DFT results

crystal, symmetry, system, functional, remark, result, measured
monoclinic SnPb₂BaTe₄, P2/m, -, GGA-PBEsol, -, formation energy -0.67 eV/atom, -
Ca3BPO3, P63/mmc, -, r²SCAN, -, static dielectric constant 13.3, -
orthorhombic ZnPb₃STe₃, Amm2, -, HSE, -, calculated band gap 1.19 eV, -
monoclinic In₃MgBa₂, Cm, -1.5% isotropic strain within the (001) plane, GGA-PBEsol, -, volume 31.0 Å³/atom, -
Mn2FeSn, F-43m, -, HSE03, without LO-TO splitting, highest zone-center phonon 197 cm-1, -
hexagonal NaGeSb, P6₃mc, -, HSE, -, formation energy -0.22 eV/atom, -
cubic calcium fluoride, Fm-3m, uniaxial [111] strain of -0.75%, r²SCAN, -, lowest optical phonon at the zone centre (negative if imaginary) 271.4 cm⁻¹; mean lattice thermal conductivity at 300 K 12.56 W/(m K); lattice thermal conductivity across the c axis at 300 K 12.30 W/(m K); lattice thermal conductivity along the c axis at 300 K 13.08 W/(m K); mean lattice thermal conductivity at 300 K with a single isotope of each element 12.64 W/(m K), "unstrained CaF2 (Fm-3m): thermal conductivity = 9.71 W/(m K) (298 K); unstrained CaF2 (fluorite, Fm-3m): thermal conductivity = 10 W/(m K) (273 K), thermal conductivity = 9.71 W/(m K)"
trigonal Al₂GaP₃, P3m1, -, HSE06+BSE, -, refractive index at 589 nm with excitons 3.261, -
monoclinic As₃PS₆, Pm, -, r2SCAN+D3(BJ), -, electron effective mass 0.30 m_e, -
rhombohedral TiSeHI, R3m, -, DFT-LDA, -, lowest optical phonon at the zone centre (negative if imaginary) 113.0 cm⁻¹, -
trigonal Ba₃OTe₂, P-3m1, -, DFT-LDA, doubtful: it includes the strain energy of another functional's geometry, formation energy -1.94 eV/atom, -
InGa3N4, P-43m, -, RPA@r2SCAN, -, formation energy -0.43 eV/atom, -
Sr2CdSe2F2, P-4m2, -, r²SCAN, -, calculated band gap 2.45 eV, -
tetragonal Cd₃PtBa, I4mm, -, GGA-PBEsol, -, volume 25.0 Å³/atom, -
delafossite CuYO₂, R-3m, -2% isotropic strain within the (11-20) plane, HSE, -, volume 15.0 Å³/atom, -
monoclinic NiRuSi₂, Cm, -, r²SCAN, -, formation energy -0.51 eV/atom, -
LiNiP, P4/nmm, on the lattice of RhNiP, HISS, -, calculated band gap 0.00 eV, -
orthorhombic tantala, Pmmn, -1.6% isotropic strain within the (100) plane, PET-OMAD-S (machine-learned potential), -, volume 13.5 Å³/atom, unstrained Ta2O5 (Pmmm): volume = 12.73 Å³/atom (diffraction)
rhombohedral Ga₂CO, R-3m, -, MACE-MPA-0 (machine-learned potential), -, volume 11.6 Å³/atom, -
CaMnSn, P4/nmm, -, HSE, not the ground state, formation energy -0.48 eV/atom, -
trigonal Al₄Ga₂P₃As₃, P3m1, -, GGA-PBEsol, -, transverse speed of sound in a polycrystal 3.435 km/s; elastic Debye temperature 408.9 K, -
tetragonal PbZrO₄, I4₁/a, -, MS-PBEl, -, formation energy -2.01 eV/atom, -
CoNi5, P4/mmm, -, HSE03, -, volume 11.1 Å³/atom, -
Rb3K3TeS2Se3, R3, -0.75% uniaxial strain along [1-100], HSE, -, mean transverse strain 0.230 %, -